First-principles data

Task: estimate the r2SCAN result for Ag3In2GaSe6 (C2).
Answer: calculated largest energy gap near the Fermi level 0.507 eV and calculated occupied-unoccupied gap 0.507 eV

Q: What does SG4 give for Cd5ZnSTe5 (Pmm2)?
A: The calculated largest energy gap near the Fermi level is 0.588 eV and the calculated occupied-unoccupied gap is 0.588 eV.

Q: What does PBEsol give for a zinc-for-magnesium substitution (Zn_Mg) (site 1 of 3) in Mg3Cd3S4Te2 (Cm) (1 in 9)?
A: The calculated largest energy gap near the Fermi level is 0.720 eV and the calculated occupied-unoccupied gap is 0.720 eV.

Task: estimate the r2SCAN result for neutral interstitial zinc (Zn_i) in Zn3S2Se (P6_3mc) (48-atom cell).
Answer: calculated largest energy gap near the Fermi level 0.727 eV and calculated occupied-unoccupied gap 0.422 eV

Q: What does SCAN+rVV10 give for a neutral Br-on-Na antisite (site 1 of 2) in Na2CdSnBr6 (R3) (30-atom cell)?
A: The calculated largest energy gap near the Fermi level is 1.867 eV and the calculated occupied-unoccupied gap is 1.867 eV.

Task: estimate the HSE12s result for a neutral copper monovacancy (V_Cu) in chalcocyanite (CuSO4) (48-atom cell) (remark: not the ground state).
Answer: calculated largest energy gap near the Fermi level 4.022 eV, calculated occupied-unoccupied gap 0.022 eV, total magnetic moment per cell 9 μ_B and largest local magnetic moment (spin contribution) 0.944 μ_B

Task: estimate the rVV10 result for neutral antisite lithium on the bromine sublattice (Li_Br) in Li2PdBr6 (lithium palladium bromide) (P-31m) (27-atom cell).
Answer: calculated largest energy gap near the Fermi level 0.509 eV and calculated occupied-unoccupied gap 0.231 eV

Task: estimate the r2SCAN+D3(BJ) result for a neutral Cl-on-S antisite in ZrSHCl (R3m) (28-atom cell).
Answer: calculated largest energy gap near the Fermi level 2.592 eV and calculated occupied-unoccupied gap 0.000 eV

Q: What does TASK give for a tellurium-for-antimony substitution (Te_Sb) (site 2 of 2) in ordered AlP0.5Sb0.5 (R3m) (1 in 8)?
A: The calculated largest energy gap near the Fermi level is 1.171 eV and the calculated occupied-unoccupied gap is 0.000 eV.

Q: What does HSE06 give for an aluminum-for-zinc substitution (Al_Zn) (site 2 of 2) in CdHg2Zn2Te5 (cadmium mercury zinc telluride) (P1) (1 in 6)?
A: The calculated largest energy gap near the Fermi level is 0.655 eV and the calculated occupied-unoccupied gap is 0.000 eV.

Task: estimate the PBEsol result for a hydrogen-for-oxygen substitution (H_O) (next to 1 Ga and 2 Sc) in ScGaO3 (scandium gallium oxide) (C2/c) (1 in 24) (remark: doubtful: the cell isn't fully relaxed).
Answer: calculated largest energy gap near the Fermi level 3.212 eV and calculated occupied-unoccupied gap 0.156 eV

Q: What does HSE06 give for neutral antisite silver on the yttrium sublattice (Ag_Y) in YAgHfS4 (yttrium silver hafnium sulfide) (Imma) (28-atom cell)?
A: The calculated largest energy gap near the Fermi level is 0.873 eV and the calculated occupied-unoccupied gap is 0.354 eV.

Task: estimate the DD-RSH-CAM result for a neutral Sb vacancy (site 2 of 2) in Al8PAs5Sb2 (Pm) (64-atom cell).
Answer: calculated largest energy gap near the Fermi level 0.867 eV, calculated occupied-unoccupied gap 0.867 eV, total magnetic moment per cell 1 μ_B and largest local magnetic moment (spin contribution) 0.137 μ_B

Q: What does DD-r2SCANH give for an arsenic-for-nitrogen substitution (As_N) in PNO (Cc) (12.5% As)?
A: The calculated largest energy gap near the Fermi level is 5.906 eV and the calculated occupied-unoccupied gap is 5.906 eV.

Task: estimate the HSE06 result for an antimony-for-vanadium substitution (Sb_V) in SrVO3 (strontium vanadium oxide) (P2_1/m) (1 in 6) (remark: doubtful).
Answer: calculated largest energy gap near the Fermi level 1.536 eV

Task: estimate the PBE0-1/3 result for a neutral O vacancy in CsK2CoO2 (I4/mmm) (30-atom cell) (remark: doubtful).
Answer: calculated largest energy gap near the Fermi level 1.803 eV

Q: What does PBEsol give for Ag2Cd4Tl2S7Cl (Cm) (far pair)?
A: The calculated largest energy gap near the Fermi level is 0.576 eV and the calculated occupied-unoccupied gap is 0.000 eV.

Task: estimate the evGW0@r2SCAN result for a cobalt-for-indium substitution (Co_In) in cubic spinel CdIn2O4 (25% Co).
Answer: calculated largest energy gap near the Fermi level 1.660 eV and calculated occupied-unoccupied gap 1.660 eV

Task: estimate the DD-r2SCANH result for rutile SnO2.
Answer: calculated largest energy gap near the Fermi level 4.082 eV and calculated occupied-unoccupied gap 4.082 eV
When it is measured, the band gap is 3.5 eV (n-type electrode).

Task: estimate the rVV10 result for Mo2S2SeTe (R3m).
Answer: calculated largest energy gap near the Fermi level 0.446 eV and calculated occupied-unoccupied gap 0.446 eV

Task: estimate the HSE06 result for InAl3AsSb3 (P1).
Answer: calculated largest energy gap near the Fermi level 0.963 eV and calculated occupied-unoccupied gap 0.963 eV

Task: estimate the HSE06 result for MgTaIrZn (F-43m).
Answer: calculated largest energy gap near the Fermi level 0.333 eV and calculated occupied-unoccupied gap 0.333 eV

Q: What does DD-r2SCANH give for a mercury-for-silver substitution (Hg_Ag) in AgCNS (Pnnm) (1 in 8) (remark: doubtful)?
A: The calculated largest energy gap near the Fermi level is 1.830 eV.
Measurements on AgCNS (C2/c) find a band gap of 3.4 eV (powder, nanostructure, diffuse reflectance).

Q: What does GW (G0W0 from r2SCAN) give for Ge substituting for As in K2NaInAs2 (C2/c) (1 in 8)?
A: The calculated largest energy gap near the Fermi level is 0.798 eV and the calculated occupied-unoccupied gap is 0.798 eV.

Q: What does HSE06 give for Mn2SnS4 (Cmmm)?
A: The calculated largest energy gap near the Fermi level is 1.461 eV, the calculated occupied-unoccupied gap is 1.461 eV and the largest local magnetic moment (spin contribution) is 4.468 μ_B.

Q: What does r2SCAN give for a lead-for-aluminum substitution (Pb_Al) (next to 3 As and 1 P) in Ga5Al3P6As2 (Cm) (1 in 6)?
A: The calculated largest energy gap near the Fermi level is 0.865 eV and the calculated occupied-unoccupied gap is 0.000 eV.

Task: estimate the r2SCAN result for ordered BeS0.5Se0.5 (P-4m2).
Answer: calculated largest energy gap near the Fermi level 2.976 eV and calculated occupied-unoccupied gap 2.976 eV

Q: What does PBEsol give for a neutral strontium monovacancy (V_Sr) in SrZrGeO5 (C2/c) (32-atom cell)?
A: The calculated largest energy gap near the Fermi level is 3.512 eV and the calculated occupied-unoccupied gap is 0.366 eV.

Q: What does DD-RSH-CAM give for a lanthanum-for-vanadium substitution (La_V) in scheelite LuVO4 (12.5% La) (remark: doubtful: the cell's symmetry or starting geometry may have kept it from a lower structure)?
A: The calculated largest energy gap near the Fermi level is 2.659 eV, the calculated occupied-unoccupied gap is 0.950 eV and the largest local magnetic moment (spin contribution) is 0.462 μ_B.
Experiment gives undoped LuVO4 (I41/amd) a band gap of 3.76 eV (optical absorption).

Task: estimate the GW (G0W0 from r2SCAN) result for a neutral Cl vacancy (site 1 of 3) in CsAlCl4 (Pnma) (24-atom cell) (remark: doubtful).
Answer: calculated largest energy gap near the Fermi level 4.149 eV

Q: What does LDA give for Ga substituting for As (6-fold site) in α-As2Te3 (C2/m) (1 in 12)?
A: The calculated largest energy gap near the Fermi level is 0.212 eV and the calculated occupied-unoccupied gap is 0.212 eV.
Experiment gives undoped As2Te3 (monoclinic, C2/m) a band gap of 1.0 eV (0 K).

Task: estimate the HSE06 result for a calcium-for-barium substitution (Ca_Ba) in BaYCuSe3 (barium yttrium copper selenide) (Cmcm) (1 in 6).
Answer: calculated largest energy gap near the Fermi level 1.839 eV and calculated occupied-unoccupied gap 1.839 eV